Computed values

With DFT-LDA, we obtain for a free-standing 2D crystal of SnWS4 a DOS within ~0.2 eV of EF of 0.357 states/eV per atom.
With PET-MAD-S 1.6 (machine-learned potential), we obtain for rhombohedral YNaF4 [R-3m, no. 166] (under uniaxial strain of +1.5% in the [0001] direction) an energy difference ΔE with respect to the unstrained lattice of 0.622 meV per atom and a uniaxial stress (tension positive) of 0.956 GPa.
Calculations on trigonal AlGa2P3 [P3m1, no. 156] (+2.4% isotropic strain within the (0001) plane) with PBE0@PBE yield a theoretical lowest direct band-gap energy E_dir of 2.679 eV.
Calculations on LuGaO3 [R3c] with GGA-PBE yield an electron effective mass of 0.35 m0.
With WC, we obtain for trigonal Al2GaPAs2 [P3m1, no. 156] (under 2 GPa pressure) a theoretical band gap Eg of 1.1 eV.
Calculations on orthorhombic Sn2CGe [Pmn21, no. 31] with PET-MAD-S 1.6 (machine-learned potential) yield a lowest zone-center optical phonon frequency (negative if imaginary) of 56.51 cm^-1.
Calculations on orthorhombic ordered Hf0.75Zr0.25O2 [Pmm2, no. 25] with GGA-PBE (remark: doubtful) yield a directional harmonic mean hole mass ⟨1/mh*⟩⁻¹ of 1.216 m0.
With PBE+D3(BJ), we obtain for trigonal ReWS3Te [P3m1, no. 156] a magnetization M of 0.0 μB/atom.
Calculations on CsBiF6 [R-3] with PET-OMAD-S (machine-learned potential) yield a lowest zone-center optical phonon frequency (negative if imaginary) of 41.78 cm^-1.
With r²SCAN, we obtain for β-Ge3N4 [P63/m, no. 176] a bulk modulus of 199 GPa. As measured, Ge3N4 (P63/m) has a bulk modulus of 218 GPa (β).
With GGA-PBEsol, we obtain for rhombohedral GaCo4Mn2Ge [R-3m, no. 166] a ρ_calc of 9.025 g/cc, an average nearest-neighbour interatomic distance of 2.428 Å, a cell parameter a of 3.989 Å, a c lattice constant of 19.54 Å and a mean bond length between the Ge site and its 8 nearest neighbours of 2.431 Å.
Calculations on trigonal ordered PtS0.25Se0.75Te [P3m1, no. 156] with PBE+D3(BJ) yield a cell parameter a of 3.898 Å, a c lattice constant of 19.48 Å, a ρ_calc of 10.11 g/cc, an average nearest-neighbour interatomic distance of 2.598 Å, a min. Se–1NN distance of 2.552 Å and a longest Se–neighbour distance in the first coordination sphere of 2.579 Å.
With PBEsol+U, we obtain for double perovskite MoNiSr2O6 [I4/m, no. 87] (remark: not the ground state) a largest local magnetic moment (spin contribution) of 1.744 μ_B. When it is measured, the ordered moment is 1.88 μB (for Ni, 20 K, neutron powder diffraction).
With GGA-PBEsol, we obtain for NbMoCSi [R3m] (-1.2% biaxial strain in the (11-20) plane) a DOS within ~0.2 eV of EF of 0.841 states/eV per atom, a Fermi velocity averaged over the Fermi surface of 3.603 10⁵ m/s, an energy difference ΔE with respect to the unstrained lattice of 3.271 meV per atom and a mean biaxial stress (tension positive) of -3.258 GPa.
With GGA-PBEsol, we obtain for monoclinic TiSiO4 [P21, no. 4] (remark: doubtful: it relaxed to a cell whose proportions differ from the given one's by over 8%) a volume of 21 Å³/atom.
With r²SCAN, we obtain for hexagonal CuCo3 [P-6m2, no. 187] a DOS within ~0.2 eV of EF of 0.869 states/eV per atom, a Fermi velocity averaged over the Fermi surface of 3.006 10⁵ m/s, a spin polarization ratio near the Fermi energy of -69.79 % and a largest local magnetic moment (spin contribution) of 1.817 μ_B.
With PBE+D3(BJ), we obtain for monoclinic HfSSe [P21/m, no. 11] (under uniaxial strain of +1.6% in the [001] direction, other dimensions fixed) (remark: without LO-TO splitting) a top zone-centre optical mode of 307 cm^-1.
With SevenNet-l3i5 (machine-learned potential), we obtain for Y3InN4 [R-3m] (-2.4% uniaxial strain along [0001]) an energy difference ΔE with respect to the unstrained lattice of 6.287 meV per atom and a uniaxial stress (tension positive) of -5.787 GPa.
With GGA-PBEsol, we obtain for face-centered cubic Li (ε_biax = +3% in the (111) plane, all other strains zero) a DOS within ~0.2 eV of EF of 0.502 states/eV per atom, a Fermi velocity averaged over the Fermi surface of 8.012 10⁵ m/s, an energy difference ΔE with respect to the unstrained lattice of 3.978 meV per atom and a mean biaxial stress (tension positive) of 0.931 GPa.
With B3LYP, we obtain for fluorite TiO2 a theoretical lowest direct band-gap energy E_dir of 3.667 eV. Experiment gives TiO2 (anatase, I41/amd) a smallest direct gap of 3.98 eV (experiment quoted from earlier work).
Calculations on GeSb2S2Te2 [R-3m] with rev-vdW-DF2 yield a volume of 26 Å³/atom.
With GGA-PBEsol, we obtain for orthorhombic Zn3PBi [Pmm2, no. 25] (+2.4% isotropic strain within the (001) plane) a DOS within ~0.2 eV of EF of 0.236 states/eV per atom and a mean biaxial stress (tension positive) of 1.242 GPa.
Calculations on fluorite-type RuO2 with r²SCAN yield an E_form of -1.1 eV per atom. Measurements on RuO2 (P42/mnm) find a formation enthalpy of -305.1 kJ/mol, or -1.054 eV/atom (298 K, Kubaschewski thermochemical tables).
With MACE-MPA-0 (machine-learned potential), we obtain for orthorhombic Hg2CdTe3 [C222, no. 21] a bulk modulus of 36 GPa.